Simulation summary

Crystal, Space group, Case, Theory, Remark, Result, lab value
TaNb2RuN4, "Pmm2, orthorhombic", -, HSE06, -, computed band gap 0.0 eV, -
Bi2TaNbO8, "P2, monoclinic", -, SevenNet-0+D3(BJ) (machine-learned potential), -, energy of formation -2.2 eV per atom, -
MgCdO2, Pmmn, -, HSE06, -, computed band gap 2.3 eV, -
HfZrTiSe6, "P312, trigonal", at a pressure of 1.5 GPa, HSE06+D3(BJ), -, computed band gap 0.2 eV, -
Cu2ZrP2, "P-3m1, trigonal", -, LDA, -, volume 15 Å³ per atom, -
CuIn, "P6_3/mmc, hexagonal", uniaxially strained by -3% along [1-100], MACE-MPA-0 (machine-learned potential), without LO-TO splitting, top optical phonon 202 cm⁻¹, -
SnGeSi6, "R3m, rhombohedral", -, PBEsol, -, volume 22 Å³ per atom, -
CuZr2, "C2/m, monoclinic", -, PET-MAD-S 1.6 (machine-learned potential), -, volume 19 Å³ per atom, CuZr2 (I4/mmm): volume = 19.33 Å³/atom (diffraction)
Ba3Hf2PbO9, P-3m1, -, PBEsol0, -, volume 14 Å³ per atom, -
Si2Se3, "R-3m, rhombohedral", same cell size and shape as Ge2Se3, vdW-DF-cx, -, density of states within about 0.2 eV of the Fermi level 0.291 states/eV per atom, -
Ba2Sb2O5, "P2_1/c, monoclinic", -, LDA, -, computed smallest direct gap 1.496 eV, -
GaAl3N4, P-4m2, -, evGW0@PBEsol, -, computed smallest direct gap 4.732 eV, "Al0.75Ga0.25N (alloy, wurtzite, P63mc): band gap = 5.25 eV (film, 300 K, deep-UV photoluminescence)"
ilmenite-type magnesium metagermanate, "R-3, rhombohedral", uniaxially strained by +0.5% along [0001], AK13, -, computed band gap 5.3 eV, "unstrained MgGeO3 (Pbca): optical gap = 5.68 eV (polycrystal, 295 K, diffuse reflectance)"
Heusler ZrPd2Al, -, "(001) biaxial strain, ε = +3%", EAM (force field), without LO-TO splitting, top optical phonon 225 cm⁻¹, -
Cd2HgSTe2, "Imm2, orthorhombic", -, Stillinger-Weber (force field), -, lowest optical phonon at the zone centre (negative if imaginary) 56.41 cm⁻¹, -
Nb3Sc2Zn, "P4/mmm, tetragonal", -, r2SCAN+SOC, -, volume 19 Å³ per atom, -
Si4GeC3, "P-43m, cubic", "(001) biaxial strain, ε = -0.8%", HSE03, -, volume 12 Å³ per atom, -
ScZn3GaSe6, "R3m, rhombohedral", -, PBEsol, -, energy of formation -0.8 eV per atom, -
Al8In, "I4/mmm, tetragonal", -, r²SCAN, doubtful, density of states within about 0.2 eV of the Fermi level 0.357 states/eV per atom, -
bcc molybdenum, -, "(111) biaxial strain, ε = +1.6%", OFR2, doubtful, energy relative to the unstrained cell 10.54 meV/atom, -
CsRb3AuICl2, "Pm, monoclinic", -, MACE-MPA-0+D3(BJ) (machine-learned potential), -, bulk modulus 14 GPa, -
TaAu3Zn2, "P4/mmm, tetragonal", -, r²SCAN, -, energy of formation -0.2 eV per atom, -
Ba2IrH5, "I4mm, tetragonal", -, HSE06, -, energy of formation -0.7 eV per atom, -
TiGeO4, C2/m, -, PBEsol, -, energy of formation -2.4 eV per atom, -
Hg3ZnSe4, "I-42m, tetragonal", -, LDA, -, volume 26 Å³ per atom, -
Ba3Ga3Ge2SbO14, "P321, trigonal", -, PBEsol, -, mean electron mass 0.37 electron masses, -
ScPtP, "F-43m, cubic", -, PBEsol, -, computed band gap 0.2 eV, -
Bi2O2Te (bismuth oxytelluride), "I4/mmm, tetragonal", -, MACE-MPA-0 (machine-learned potential), without LO-TO splitting, top optical phonon 398 cm⁻¹, -
La2SeS3, "Imm2, orthorhombic", -, HSE06, doubtful: it includes the strain energy of another functional's geometry, energy of mixing from LaSe2 and LaS2 in the Immm structure -13.93 meV/atom, -
BaAu3Si, "I4mm, tetragonal", -, r²SCAN, -, "density of states within about 0.2 eV of the Fermi level 0.418 states/eV per atom; Drude plasma energy (mean over directions) 3.964 eV; Drude plasma energy (in the basal plane) 3.874 eV; Drude plasma energy (along c) 4.140 eV; resistivity times mean free path, ρλ (mean over directions) 18.77 10⁻¹⁶ Ω m²; resistivity times mean free path, ρλ (in the basal plane) 19.60 10⁻¹⁶ Ω m²", -
Ti3C2Ta, "P6_3/mmc, hexagonal", -, PBEsol, -, bulk modulus 191 GPa, -
Mg3GeO, "Pm-3m, cubic", -, LDA (VWN), -, computed band gap 0.0 eV, -